PBE+D3(BJ) predicts that VSnS₄ (P3̄m1) has a mass per unit volume of 4.345 g/cm^3, an average distance from each atom to its closest neighbor of 2.483 angstrom, a unit-cell parameter a of 3.394 angstrom, a lattice constant c of 22.82 angstrom and an average distance from the Sn site to its 6 nearest neighbors of 2.557 angstrom.
DFT (r2SCAN) gives SnGe (R-3m) (+1% biaxial strain in the (0001) plane) a unit-cell parameter a of 4.376 angstrom, a lattice constant c of 21.39 angstrom, a mass per unit volume of 5.372 g/cm^3, an average distance from each atom to its closest neighbor of 2.638 angstrom, a distance from tin to the closest atom in its first coordination shell of 2.652 angstrom and a longest Sn bond length in the first coordination shell of 2.763 angstrom.
DFT-PBE predicts that TaB2 (P63/mmc) has an average DOS within approximately ±0.4 eV of the Fermi level of 0.098 states/eV per atom.
r²SCAN+rVV10 gives tetragonal rutile vanadium dioxide (-2% uniaxial deformation along [001]) a computed band gap Eg of 0.0 eV. Experimentally, unstrained VO2 (monoclinic M1, P21/c) has an optical gap of 0.6 eV.
DFT-PBEsol predicts that InScO₂Se (P2/m) (under an applied pressure of 15 GPa) has a unit-cell parameter a of 4.001 angstrom, a unit cell dimension b of 3.288 angstrom, a lattice constant c of 5.825 angstrom, a mass per unit volume of 6.168 g/cm^3, an average distance from each atom to its closest neighbor of 2.111 angstrom and a distance from scandium to the closest atom in its first coordination shell of 1.952 angstrom.
DFT (r2SCAN) predicts that WP (Fm-3m) has an atomic volume of 15 Å³ per atom. Measurements on WP (Pnma) find a volume of 14.39 Å³/atom (diffraction).
DFT (r2SCAN) gives BiCo₂CuO₄ (C2/m) a computed band gap Eg of 0.0 eV.
DFT-PBEsol gives Mn₂Al₂Ca₄O₁₁ (P4/mmm) (remark: not the ground state) an average DOS within approximately ±0.4 eV of the Fermi level of 0.078 states/eV per atom, a DOS spin polarization near EF of 70.40 % and a highest spin moment of any atom of 2.581 μB.